{"formula": "CaRh2GaSi", "sg": "I4mm", "xc": "PBEsol", "ab-plane ρ × λ [10⁻¹⁶ Ω m²]": 16.32, "ρ_0 × λ (∥ c) [10⁻¹⁶ Ω m²]": 11.01, "Poisson's ratio (Voigt–Reuss–Hill average)": 0.285, "longitudinal wave speed c_L in a polycrystal [km s⁻¹]": 5.395, "v_t (polycrystal) [km s⁻¹]": 2.959, "Θ_D (elastic) [K]": 381.4}
{"formula": "InGaP2", "sg": "R3m", "xc": "HLE16", "calculated minimum direct band gap [eV]": 1.313, "experimental value": "Ga0.5In0.5P (alloy, F-43m): band gap = 1.9 eV (298 K, direct, random alloy (disordered Ga/In))"}
{"formula": "YRh4CuGa2", "sg": "P4/mmm", "xc": "r2SCAN", "D(E) averaged from about 0.2 eV below to about 0.2 eV above E_F [states/eV per atom]": 0.437}
{"formula": "RbNa2AgO2", "sg": "Pnnm", "case": "on the lattice of RbNa2AuO2", "xc": "MACE-MPA-0 (machine-learned potential)", "lowest zone-center optical phonon frequency (negative if imaginary) [cm⁻¹]": 41.08}
{"formula": "Zr4GaSi", "sg": "I422", "xc": "HSEsol+SOC", "calculated VBM–CBM gap [eV]": 0.00}
{"formula": "CaAuAs", "sg": "P-6m2", "case": "uniaxial strain ε = +1.5% along [1-100]", "xc": "PET-MAD-S 1.6 (machine-learned potential)", "lowest zone-center optical phonon frequency (negative if imaginary) [cm⁻¹]": 47.73}
{"formula": "RbLuSe2", "sg": "R-3m", "xc": "PET-OMAD-S (machine-learned potential)", "remark": "without LO-TO splitting", "ω_max(Γ) [cm⁻¹]": 166}
{"formula": "TiNi4Au", "sg": "F-43m", "xc": "PET-OMat-S (machine-learned potential)", "cell volume per atom [Å3/atom]": 12.6}
{"formula": "BaCaO2", "sg": "P63/mmc", "xc": "N12", "Θ_D (elastic) [K]": 391.0}
{"formula": "MgGeN2", "sg": "R-3m", "case": "biaxially strained by +3% in the (10-10) plane, cell otherwise fixed", "xc": "HSE06", "calculated minimum direct band gap [eV]": 3.766, "experimental value": "MgGeN2 (Pna21): band gap = 4.28 eV (film, optical transmittance)"}
{"formula": "BaIrO2", "sg": "Cmcm", "xc": "PBEsol", "formation energy from the elements [eV per atom]": -1.62}
{"formula": "HfSiO4", "sg": "I-4m2", "xc": "LDA", "remark": "doubtful: it includes the strain energy of another functional's geometry", "formation energy from the elements [eV per atom]": -3.26, "experimental value": "HfSiO4 (I41/amd): formation enthalpy = -2050 kJ/mol (powder, 298 K, drop solution calorimetry)"}